Q: What does LDA give for KAgO₂ (space group #15)?
A: The calculated smallest direct gap is 1.345 eV.

Q: What does PBEsol give for MgHgS2 (space group P3m1)?
A: The calculated smallest direct gap is 0.511 eV.

Task: estimate the LDA result for InGaZnO₄ (space group #160) (+1% strain applied along the [0001] axis).
Answer: calculated smallest direct gap 1.190 eV
Measurements on unstrained InGaZnO4 (R-3m) find a band gap of 3.5 eV (single crystal).

Q: What does HSE06 give for SrMgNI (space group #187)?
A: The calculated smallest direct gap is 2.307 eV.

Task: estimate the HISS result for HgN₂ (space group #12).
Answer: calculated smallest direct gap 1.746 eV

Q: What does vdW-DF-cx give for CaPdH₂ (space group #166)?
A: The calculated smallest direct gap is 0.547 eV.

Q: What does LDA give for alpha-NaFeO2-type SrHfN₂ (space group #166) (remark: doubtful: the gap is so narrow that the bands may be crossed or inverted)?
A: The calculated smallest direct gap is 0.653 eV.

Task: estimate the r2SCAN result for SrGa4O7 (space group C2/c) (+1.6% uniaxial strain along [001], other dimensions held).
Answer: calculated smallest direct gap 3.187 eV

Q: What does r2SCANh give for NaLiCdO₂ (space group #156) (+1.5% (112̄0) biaxial strain)?
A: The calculated smallest direct gap is 2.175 eV.

Task: estimate the PBE0-1/3+SOC result for Pt₂Ge₂TeS (space group #4) (under an applied pressure of 5 GPa).
Answer: calculated smallest direct gap 2.191 eV

Task: estimate the DD-RSH-CAM result for AlBN₂ (space group #115) (under an applied pressure of 5 GPa).
Answer: calculated smallest direct gap 5.270 eV

Q: What does HSE06+D3 give for InGaSSe (space group P63mc) (+2.25% shear strain between [1-100] and [0001])?
A: The calculated smallest direct gap is 1.651 eV, the energy relative to the unstrained cell is -0.331 meV/atom and the shear stress is 0.092 GPa.

Q: What does HSE06 give for Cd₃Zn₄Se₇ (space group #146)?
A: The calculated smallest direct gap is 1.901 eV.

Task: estimate the LDA result for Ge2SeTe (space group R3m) (remark: doubtful: the gap is so narrow that the bands may be crossed or inverted).
Answer: calculated smallest direct gap 0.884 eV

Q: What does rVV10 give for Ga₂AlTe₃ (space group #12) (uniaxial strain ∥ [010]: +2.4%, transverse dimensions constant)?
A: The calculated smallest direct gap is 0.826 eV.

Task: estimate the HSE06 result for ZrPtGe (space group #216) (-4.5% (001) biaxial strain).
Answer: calculated smallest direct gap 2.244 eV

Task: estimate the GW (G0W0@HSE06) result for Cd3Zn5O8 (space group P3m1).
Answer: calculated smallest direct gap 1.489 eV

Task: estimate the HSE06+D3(BJ) result for GeGaAsTe (space group P3m1).
Answer: calculated smallest direct gap 0.514 eV and hole mass (harmonic mean over directions) 0.197 m_e

Task: estimate the evGW@r2SCAN result for Na₄Be₄AsP₃ (space group #107).
Answer: calculated smallest direct gap 2.715 eV

Task: estimate the r2SCAN result for Mg₂SiO₄ (space group #70).
Answer: calculated smallest direct gap 5.161 eV
Experimentally, Mg2SiO4 (forsterite, Pnma) has a band gap of 8.8 eV.

Q: What does r2SCAN0 give for wurtzite ZnTe (space group #186)?
A: The calculated smallest direct gap is 3.230 eV.
Measurements on ZnTe (P63mc) find a band gap of 2.3 eV (nanostructure, micro-photoluminescence of single nanowires at room temperature).

Task: estimate the HSE06 result for iridarsenite (IrAs₂).
Answer: calculated smallest direct gap 1.567 eV

Task: estimate the HSE06 result for cubic AlN (space group #216) (sheared by +2.4% between the [001] and [110] axes).
Answer: calculated smallest direct gap 5.462 eV, energy relative to the unstrained cell 3.634 meV/atom and shear stress 4.664 GPa
Experimentally, AlN (F-43m) has a smallest direct gap of 5.93 eV (film, spectroscopic ellipsometry).

Q: What does HSE06 give for ScGa5N6 (space group P3m1) (on the lattice of ScAl5N6)?
A: The calculated smallest direct gap is 3.852 eV.